Computed values

## TiMo3C2N2 (P-3m1, No. 164), S_{C} center, 1-in-8 replacement
r²SCAN results
average DOS within approximately ±0.4 eV of the Fermi level: 0.343 states/eV per atom

## columbium
GGA-PBE results
a-axis length: 3.305 angstrom
D_calc: 8.550 g/cm³
⟨d_NN⟩: 2.862 angstrom
mean separation ⟨d⟩ between niobium and its 8 closest neighbors: 2.862 angstrom
lab value: a = 3.3 Å (body-centred cubic, 300 K, X-ray diffraction), density 8.6 g/cm³ (bcc, 293 K)